Task: estimate the DFT-PBEsol result for Mg2Cd5Te7 (R3m).
Answer: hole effective mass mh* harmonically averaged over directions 0.224 m₀

Task: estimate the DFT-PBEsol result for Ag2HgSnS3Se (Pm).
Answer: ρ 5.872 g/cm^3, nearest-neighbor distance averaged over all atoms 2.463 Å, lattice parameter a 7.202 Å, unit-cell parameter b 8.220 Å, lattice constant c 7.323 Å and conventional unit-cell parameter β 112.1 degrees

Q: What does B3PW91 give for Sb4SeO7 (P-1)?
A: The theoretical Eg (direct) is 1.414 eV.

Task: estimate the DSH result for Cr2InGaO8 (P-3m1).
Answer: theoretical energy gap 2.6 eV

Q: What does DFT-PBEsol give for Ti4C3O (Cmmm)?
A: The DOS within ~0.2 eV of EF is 0.315 states/eV per atom.

Task: estimate the rSCAN result for Cu3Au (P4/nmm) (remark: doubtful: it includes the strain energy of another functional's geometry).
Answer: formation energy per atom 0.0 eV atom⁻¹
Measurements on Cu3Au (Pm-3m) find a formation enthalpy of -0.074 eV/atom (320 K).

Task: estimate the DFT-HSE06 result for Ba2RbCsP2 (P-4m2).
Answer: single-crystal elastic constant C33 44.01 GPa, single-crystal elastic constant C44 3.81 GPa, polycrystalline Poisson's ratio ν (Hill average) 0.355, polycrystalline P-wave velocity 2.938 km/s, transverse sound velocity vt of the polycrystalline aggregate 1.394 km/s and Debye characteristic temperature from elastic data 136.0 K

Q: What does DFT-PBEsol give for Mo3Ta4 (I4/mmm)?
A: The formation energy per atom is -0.2 eV atom⁻¹.

Q: What does DFT-r2SCAN give for PbCuSc (P6_3mc)?
A: The formation energy per atom is -0.4 eV atom⁻¹.

Q: What does DFT-PBEsol give for K2Pd2CoS4 (Fmmm) (spins alternating (001) planes)?
A: The largest atomic spin magnetic moment is 0.918 μ_B and the energy relative to the ferromagnetically initialized state is -2.35 meV per Co atom.

Q: What does DFT-r2SCAN give for Cu3SrGe4O12 (Im-3) (fixed SrCu3Sn4O12 cell)?
A: The net spin moment is 0.1 μ_B/atom.

Q: What does sX-LDA give for LiKRbP (P6_3mc)?
A: The theoretical Eg (direct) is 0.325 eV.

Q: What does OFR2 give for Ni2Ru3Mo (Amm2) (+2% [100] uniaxial strain)?
A: The DOS within ~0.2 eV of EF is 1.071 states/eV per atom.

Task: estimate the DFT-PBEsol result for ilmenite-type zinc metatitanate (uniaxial ε_[0001] = +1%, ε⊥ = 0) (remark: doubtful).
Answer: me* 3.09 m₀

Q: What does DFT-r2SCAN give for AgAlGeO4 (I-4) (-2.4% biaxial strain in the (001) plane)?
A: The me* is 0.62 m₀.

Task: estimate the SevenNet-l3i5 (machine-learned potential) result for BaHSeBr (P6_3mc).
Answer: formation energy per atom -1.3 eV atom⁻¹